{"compound": "Y3LuB4", "space_group": "Cm", "system": "+0.8% biaxial strain in the (001) plane", "method": "MACE-MPA-0 (machine-learned potential)", "mean atomic volume [Å^3/atom]": 18.4}
{"compound": "ordered Ga0.25In0.75P", "space_group": "Pmn21", "observed": "Ga0.25In0.75P (P63mc): band gap 1.6 eV (nanostructure, 10 K, photoluminescence assigned to band-to-band emission)", "method": "MS0", "theoretical direct band gap [eV]": 1.371}
{"compound": "KBiIn2I5Cl", "space_group": "P1", "method": "PET-MAD-S 1.6 (machine-learned potential)", "polycrystalline shear modulus in the Voigt-Reuss-Hill approximation [GPa]": 2.16, "Hill-averaged Young's modulus [GPa]": 6.03, "Poisson's ratio from the Hill-averaged bulk and shear moduli": 0.398, "longitudinal acoustic velocity (polycrystalline average) [km/s]": 1.730, "isotropic aggregate VS [km/s]": 0.711, "Debye temperature (elastic) [K]": 67.52}
{"compound": "CuVO3", "space_group": "Cmcm", "method": "HSE06", "remark": "doubtful", "theoretical energy band gap [eV]": 1.33}
{"compound": "aluminum monotelluride (AlTe)", "space_group": "R-3m", "method": "r²SCAN+D4", "mean atomic volume [Å^3/atom]": 31.6}
{"compound": "AgGaSiSe4", "space_group": "I-4", "method": "HSE06", "theoretical direct band gap [eV]": 2.853, "hole effective mass (harmonic mean over directions) [m_0]": 0.831}
{"compound": "Cr3ReFe2Al2", "space_group": "Fmmm", "method": "SevenNet-0 (machine-learned potential)", "polycrystalline shear modulus in the Voigt-Reuss-Hill approximation [GPa]": 82.97, "Hill-averaged Young's modulus [GPa]": 213.9, "highest Γ-point phonon frequency of the simulation cell [cm-1]": 343.6, "Poisson's ratio from the Hill-averaged bulk and shear moduli": 0.289, "longitudinal acoustic velocity (polycrystalline average) [km/s]": 5.684, "isotropic aggregate VS [km/s]": 3.096}
{"compound": "VRhGe", "space_group": "F-43m", "method": "PET-OMat-S (machine-learned potential)", "remark": "without LO-TO splitting", "highest-frequency Γ mode without LO–TO splitting [cm-1]": 254}